Simulation summary

- NbNiAs [No. 62]: DFT (r2SCAN) first-neighbor distance r(Ni–As) 2.34 Å, first-neighbor distance r(Nb–As) 2.68 Å
- Y2O2Se [P-3m1], at 600 K: DFT (r2SCAN) phonon frequency below which 50% of the heat is carried for a grain size of 100 nm 105 1/cm, phonon frequency below which 90% of the heat is carried for a grain size of 100 nm 168 1/cm
- TlH2PO3 (thallium dihydrogen phosphite) [No. 33]: DFT (r2SCAN) ω_max 2853 1/cm, highest long-wavelength LO phonon frequency ω_LO 2853 1/cm, first moment of the normalized phonon density of states 709 1/cm, θ_D (from mean phonon frequency) 1360 K, widest phononic band gap 1142 1/cm, E_ZPE 131.8 meV atom⁻¹
- AgMg2InS4 [No. 8]: DFT (r2SCAN) square root of the per-axis mean-square displacement (MSD) of Ag at 0 K 0.058 Å, square root of the per-axis mean-square displacement (MSD) of Mg at 0 K 0.062 Å, square root of the per-axis mean-square displacement (MSD) of In at 0 K 0.044 Å, square root of the per-axis mean-square displacement (MSD) of S at 0 K 0.055 Å
- LiNO2·H2O [P21/c]: r2SCAN+rVV10 formation energy -1.05 eV atom⁻¹; vs measured: formation enthalpy -676.1 kJ/mol for LiH2NO3, or -1.001 eV/atom (298.15 K, National Bureau of Standards evaluation of thermochemical measurements)
- NH4Co(HCO2)Cl2 [C2/c]: r2SCAN+U+rVV10 (remark: without LO-TO splitting) highest optical phonon frequency at Γ 3407 1/cm
- 4H-zinc(II) selenide: DFT (r2SCAN) (remark: signs depend on the cell's orientation) piezoelectric modulus e15 -0.02 C/m2, piezoelectric modulus e31 -0.03 C/m2, piezoelectric modulus e33 0.01 C/m2
- BaSrTa2O7 [Immm]: DFT (r2SCAN) u_rms(Ta) along a at 298 K 0.060 Å, root-mean-square displacement of tantalum atoms along b at 298 K 0.053 Å, u_rms of Ta along c at 298 K 0.060 Å, u_rms(O) along a at 298 K 0.088 Å, root-mean-square displacement of oxygen atoms along b at 298 K 0.084 Å, u_rms of O along c at 298 K 0.088 Å
- In4GeSb2Te [No. 121], holes: r2SCAN + spin-orbit coupling (remark: The undoped crystal's own electrons and holes change the coefficient by 10 μV/K or more up to 10¹⁹ per cm³ at 300 K, up to 10¹⁹ at 600 K and up to 10¹⁹ at 900 K, and the second set's often at heavier doping and lower temperature too. Those values, of which some even have their sign reversed, hang on the gap, and on giving electrons and holes the same relaxation time. r2SCAN usually makes a gap too narrow. HSE06 gives these bands a gap of 0.22 eV) thermoelectric power (TEP) at 300 K with doping of 1e+18 per cubic centimetre 50 μV K⁻¹, thermoelectric power (TEP) at 300 K with doping of 1e+19 per cubic centimetre 199 μV K⁻¹, thermoelectric power (TEP) at 300 K with doping of 1e+20 per cubic centimetre 83 μV K⁻¹, thermoelectric power (TEP) at 300 K with doping of 1e+21 per cubic centimetre 29 μV K⁻¹
- LiBaP [No. 194], conduction electrons: r2SCAN + spin-orbit coupling thermoelectric power (TEP) at 900 K with doping of 1e+18 per cubic centimetre -693 μV K⁻¹, thermoelectric power (TEP) at 900 K with doping of 1e+19 per cubic centimetre -497 μV K⁻¹, thermoelectric power (TEP) at 900 K with doping of 1e+20 per cubic centimetre -302 μV K⁻¹, thermoelectric power (TEP) at 900 K with doping of 1e+21 per cubic centimetre -135 μV K⁻¹
- NiSnF6 [R-3]: PBEsol+U largest ω_LO among the polar modes 623 1/cm
- LaPdSbO6 [No. 163], conduction electrons: r2SCAN + spin-orbit coupling largest ratio of power factor to scattering time at 300 K 19 ×10¹⁰ W/(m K² s), largest ratio of power factor to scattering time at 600 K 26 ×10¹⁰ W/(m K² s), largest ratio of power factor to scattering time at 900 K 26 ×10¹⁰ W/(m K² s)
- IOF3 (iodine oxide trifluoride) [No. 19], conduction electrons: HSE06 + spin-orbit coupling thermoelectric power (TEP) at 900 K with doping of 1e+18 per cubic centimetre -619 μV K⁻¹, thermoelectric power (TEP) at 900 K with doping of 1e+19 per cubic centimetre -421 μV K⁻¹, thermoelectric power (TEP) at 900 K with doping of 1e+20 per cubic centimetre -230 μV K⁻¹, thermoelectric power (TEP) at 900 K with doping of 1e+21 per cubic centimetre -80 μV K⁻¹
- Zn2BeO3 [Imm2]: DFT (r2SCAN) u_rms(Zn) along a at 298 K 0.081 Å, root-mean-square displacement of zinc atoms along b at 298 K 0.078 Å, u_rms of Zn along c at 298 K 0.077 Å, u_rms(Be) along a at 298 K 0.085 Å, root-mean-square displacement of beryllium atoms along b at 298 K 0.073 Å, u_rms of Be along c at 298 K 0.075 Å
- SrAlGeH [No. 156]: DFT (r2SCAN) first-neighbor distance r(Al–H) 1.73 Å, first-neighbor distance r(Al–Ge) 2.50 Å, first-neighbor distance r(Sr–H) 2.51 Å
- MgHg2CdSe4 [I-42m]: DFT (r2SCAN) hole Fröhlich mass 0.51 m₀, electron Fröhlich mass 0.075 m₀